MoWScB$_6$ [P3m1, no. 156] by DFT-r2SCAN -> bulk modulus B 271 GPa
X2-Lu$_2$SiO$_5$ [C2/c, no. 15] by DFT-r2SCAN -> bulk modulus B 110 GPa [measured: bulk modulus 113 GPa (polycrystal, 295 K, impulse excitation)]
CuLi$_2$Si [F-43m, no. 216] by DFT-r2SCAN -> bulk modulus B 74 GPa
3R-AlCuO$_2$ by r2SCAN+U -> bulk modulus B 185 GPa [measured: bulk modulus 200 GPa (high-pressure X-ray diffraction)]
Os$_3$Ru$_3$Ti$_6$AsP$_5$ [P31m, no. 157] by DFT-r2SCAN -> bulk modulus B 237 GPa
CuV3O8 [P-1] by DFT-PBEsol -> bulk modulus B 65 GPa
Cr$_3$Fe$_5$Bi$_8$O$_{24}$ [P1, no. 1] by r2SCAN+U -> bulk modulus B 117 GPa
Hg$_4$Na [I4/m, no. 87] by DFT-r2SCAN -> bulk modulus B 25 GPa